{"formula": "KI", "sg": "Fm-3m", "xc": "rVV10", "V/N [Å^3/atom]": 43.1, "experiment": "volume 43.78 Å³/atom (diffraction)"}
{"formula": "SmCsGeSe4", "sg": "No. 19", "xc": "revTPSS", "V/N [Å^3/atom]": 32.1, "experiment": "volume 31.04 Å³/atom (298 K, diffraction)"}
{"formula": "AlBr3", "sg": "No. 14", "xc": "r2SCANh", "V/N [Å^3/atom]": 35.5, "experiment": "volume 34.16 Å³/atom (293 K, diffraction)"}
{"formula": "MnCu6La4S10", "sg": "No. 2", "xc": "vdW-DF-cx", "V/N [Å^3/atom]": 18.7, "experiment": "volume 19.36 Å³/atom (diffraction)"}
{"formula": "rhodochrosite (MnCO3)", "sg": "R-3c", "xc": "rev-vdW-DF2", "V/N [Å^3/atom]": 10.2, "experiment": "volume 10.32 Å³/atom (diffraction)"}
{"formula": "SrMn2As2", "sg": "P-3m1", "xc": "PBEsol", "V/N [Å^3/atom]": 21.0}
{"formula": "Sn3Hf5", "sg": "No. 193", "xc": "HSE06", "V/N [Å^3/atom]": 21.9, "experiment": "volume 21.79 Å³/atom (diffraction)"}
{"formula": "alpha-Na3SbS4", "xc": "vdW-DF-cx", "V/N [Å^3/atom]": 22.9, "experiment": "volume 23.39 Å³/atom (diffraction)"}
{"formula": "beta-UO3", "xc": "r2SCAN0", "V/N [Å^3/atom]": 15.2, "experiment": "UO3 (Pm-3m): volume 17.82 Å³/atom (diffraction)"}
{"formula": "Rb4GeP4Se12", "sg": "No. 29", "xc": "PBE+D3", "V/N [Å^3/atom]": 29.3, "experiment": "volume 30.18 Å³/atom (293 K, diffraction)"}
{"formula": "HgTlCl3", "sg": "No. 62", "xc": "r2SCAN", "V/N [Å^3/atom]": 28.6}
{"formula": "Zn3As2", "sg": "No. 137", "xc": "MS2", "V/N [Å^3/atom]": 19.7, "experiment": "volume 20.33 Å³/atom (diffraction)"}
{"formula": "ZnTe", "sg": "No. 216", "xc": "rev-vdW-DF2", "V/N [Å^3/atom]": 28.9, "experiment": "volume 28.22 Å³/atom (diffraction)"}
{"formula": "Ti5BaO11", "sg": "No. 14", "xc": "B3LYP", "V/N [Å^3/atom]": 12.2, "experiment": "volume 11.77 Å³/atom (diffraction)"}
{"formula": "beta-FeB", "sg": "Pnma", "xc": "revPBE+D3", "V/N [Å^3/atom]": 7.7, "experiment": "volume 8.23 Å³/atom (300 K, diffraction)"}
{"formula": "Bi4O9B2", "sg": "No. 14", "xc": "PBE0", "V/N [Å^3/atom]": 13.8, "experiment": "volume 13.55 Å³/atom (diffraction)"}
{"formula": "CuHgSe2O6", "sg": "No. 14", "xc": "revPBE", "remark": "it relaxed far from the starting structure", "V/N [Å^3/atom]": 24.1, "experiment": "volume 14.51 Å³/atom (293 K, diffraction)"}
{"formula": "NiCeC2", "sg": "No. 38", "xc": "LAK", "V/N [Å^3/atom]": 13.8}
{"formula": "Ru4CeP12", "sg": "No. 204", "xc": "rVV10", "V/N [Å^3/atom]": 16.1}
{"formula": "PtTe", "sg": "No. 166", "xc": "HSE06+D3", "V/N [Å^3/atom]": 21.3, "experiment": "volume 22.65 Å³/atom (diffraction)"}
{"formula": "wurtzite InN", "xc": "BEEF-vdW", "V/N [Å^3/atom]": 16.3, "experiment": "volume 15.39 Å³/atom (diffraction)"}
{"formula": "1T-ZrS2", "sg": "P-3m1", "xc": "BEEF-vdW", "V/N [Å^3/atom]": 24.8}
{"formula": "pyrite-type NiS2", "xc": "OFR2", "V/N [Å^3/atom]": 14.7, "experiment": "volume 15.24 Å³/atom (135 K, diffraction)"}
{"formula": "monoclinic perovskite MnBiO3", "sg": "No. 15", "xc": "vdW-DF3-opt2", "V/N [Å^3/atom]": 12.1}
{"formula": "hexagonal graphite (C)", "xc": "PBEsol", "V/N [Å^3/atom]": 9.5, "experiment": "volume 8.82 Å³/atom (diffraction)"}
{"formula": "fluorite TbO2", "sg": "Fm-3m", "case": "4f electrons in the valence", "xc": "RPBE", "V/N [Å^3/atom]": 12.9, "experiment": "volume 11.85 Å³/atom (diffraction)"}
{"formula": "rock-salt VN", "sg": "Fm-3m", "xc": "r2SCAN+D4", "V/N [Å^3/atom]": 8.8, "experiment": "volume 8.82 Å³/atom (293 K, diffraction)"}
{"formula": "Fe5Tb3O12", "sg": "No. 230", "xc": "PBE+U", "V/N [Å^3/atom]": 12.3, "experiment": "volume 12.02 Å³/atom (diffraction)"}
{"formula": "pyrite-type SiP2", "xc": "OFR2", "V/N [Å^3/atom]": 15.6, "experiment": "volume 15.28 Å³/atom (diffraction)"}
{"formula": "α-NaVO3", "sg": "C2/c", "xc": "rVV10", "V/N [Å^3/atom]": 14.0, "experiment": "NaVO3 (Cc): volume 13.74 Å³/atom (diffraction)"}
{"formula": "Ruddlesden-Popper Zr2Ba3S7", "sg": "No. 136", "xc": "PBE", "V/N [Å^3/atom]": 27.1, "experiment": "volume 26.32 Å³/atom (153 K, diffraction)"}
{"formula": "ZnBaF4", "sg": "No. 36", "xc": "rVV10", "V/N [Å^3/atom]": 15.2, "experiment": "volume 14.79 Å³/atom (50 K, diffraction)"}